Q: What does r2SCAN+rVV10 give for ordered W0.75Mo0.25S2 [P-6m2]?
A: The volume is 18.1 Å^3/atom.

Task: estimate the r2SCAN meta-GGA result for strontium pyrotantalate [Cmcm].
Answer: volume 14.0 Å^3/atom
In the lab, Sr2Ta2O7 (Cmc21) shows a volume of 13.84 Å³/atom (diffraction).

Task: estimate the r2SCAN meta-GGA result for Pt5Se4 [P21/c].
Answer: volume 18.8 Å^3/atom
Experimentally, Pt5Se4 (P21/c) has a volume of 18.35 Å³/atom (diffraction).

Task: estimate the r2SCAN meta-GGA result for tetracalcium trialuminate [I-43m].
Answer: volume 14.8 Å^3/atom
Experiment gives Ca4Al6O13 (I-43m) a volume of 15.12 Å³/atom (diffraction).

Task: estimate the r2SCAN meta-GGA result for In2VF6 [P21/c].
Answer: volume 17.0 Å^3/atom

Task: estimate the r2SCAN+rVV10 result for TiCuBi [Pmma].
Answer: volume 20.7 Å^3/atom

Task: estimate the r2SCAN meta-GGA result for Cd2SnSiP4 [I-4].
Answer: volume 23.3 Å^3/atom

Q: What does r2SCAN meta-GGA give for a random alloy of MgSi0.625Ge0.375N2 [Pna21]?
A: The volume is 11.0 Å^3/atom.

Task: estimate the r2SCAN+rVV10 result for Cu2RuCl6 [R-3].
Answer: volume 20.6 Å^3/atom

Q: What does r2SCAN meta-GGA give for a statistically disordered mixed crystal of Cr2Ga0.75Ge0.25C [P63/mmc]?
A: The volume is 11.8 Å^3/atom.

Q: What does r2SCAN+rVV10 give for GdOI [P4/nmm]?
A: The volume is 24.1 Å^3/atom.

Q: What does r2SCAN meta-GGA give for a statistically disordered mixed crystal of Ir0.254Rh0.746 [Fm-3m]?
A: The volume is 13.8 Å^3/atom.

Q: What does r2SCAN meta-GGA give for a statistically disordered mixed crystal of Mo0.75W0.25O3 [P21/c]?
A: The volume is 13.4 Å^3/atom.

Task: estimate the r2SCAN meta-GGA result for Ti3Rh5 [Pbam].
Answer: volume 14.3 Å^3/atom
In the lab, Ti3Rh5 (Pbam) shows a volume of 14.24 Å³/atom (diffraction).

Q: What does r2SCAN+rVV10 give for Ca2CdBr6 [C2/m]?
A: The volume is 31.0 Å^3/atom.

Task: estimate the r2SCAN meta-GGA result for BaLa2ZnS5 [I4/mcm].
Answer: volume 24.4 Å^3/atom
Experimentally, BaLa2ZnS5 (I4/mcm) has a volume of 24.20 Å³/atom (diffraction).